First-principles data

formula  space group  case  lab value  theory  remark  calculated E$_{gap}$ [eV]
Sn16TeS31  R3m  -  -  r²SCANh  -  1.71
rhombohedral CaGa$_{2}$As$_{2}$  R$\bar{3}$m  -  -  G0W0 with spin-orbit coupling  -  0.54
rhombohedral SmThN$_{2}$  R$\bar{3}$m  -  -  r2SCAN meta-GGA  4f levels left out  0.00
cubic BaSrZrSnO$_{6}$  F$\bar{4}$3m  start: r²SCAN  -  GW (G0W0@r²SCAN)  -  6.63
TlCuZrSe3  Cmcm  -  -  HSE06 hybrid DFT  -  1.05
monoclinic MgFeGe$_{2}$O$_{6}$  C2/c  -  -  r²SCAN+U  -  1.30
monoclinic BaBi$_{2}$  P2$_{1}$/m  -  -  r²SCAN+rVV10  -  0.00
rhombohedral Sr$_{2}$Mg$_{16}$In  R3m  -  -  r2SCAN meta-GGA  -  0.00
double perovskite LiLa$_{2}$MoO$_{6}$  -  -  -  r2SCAN meta-GGA  -  0.26
monoclinic Bi$_{8}$ScIn$_{3}$Nb$_{4}$O$_{28}$  P2/m  -  -  HSE06 hybrid DFT  -  3.01
orthorhombic Ti$_{3}$IrN  Imma  -  -  GGA-PBEsol  -  0.00
hexagonal La$_{2}$Co$_{2}$Te  P6$_{3}$/mmc  -  -  r2SCAN meta-GGA  -  0.00
orthorhombic Sc$_{11}$Ga$_{20}$VO$_{48}$  F222  -  -  HSE06 hybrid DFT  -  4.54
Lu2ZrO5  P-1  -  -  r2SCAN meta-GGA  -  3.94
rhombohedral SrY$_{2}$O  R$\bar{3}$m  -  -  r²SCANh  -  0.00
orthorhombic ZnAlAsS  Pmn2$_{1}$  -  -  G0W0 with spin-orbit coupling  -  2.95
triclinic Li$_{6}$Zn$_{3}$(BO$_{3}$)$_{4}$  P$\bar{1}$  -  -  HSE06 hybrid DFT  -  5.61
Y4O4S3  Amm2  -  -  HSE06 hybrid DFT  -  3.09
Na2MgSnTe4  C2  -  -  HSE06 hybrid DFT  -  1.74
orthorhombic BaIn$_{2}$Se$_{4}$  Fddd  -  band gap 2.62 eV (single crystal, 11 K, optical energy gap)  HSE06 hybrid DFT  -  2.67
orthorhombic Sr$_{2}$BN$_{2}$F  Pnma  -  -  an optimally tuned hybrid with spin-orbit coupling  -  4.76
orthorhombic Rb$_{2}$SrBr$_{4}$  Pbam  -  -  DD-r²SCANH with spin-orbit coupling  -  7.20
orthorhombic BaZrTe$_{3}$  Pnma  -  -  r2SCAN meta-GGA  -  0.14
rhombohedral SrSiF$_{6}$  R$\bar{3}$m  -  -  HSE06 hybrid DFT  -  10.20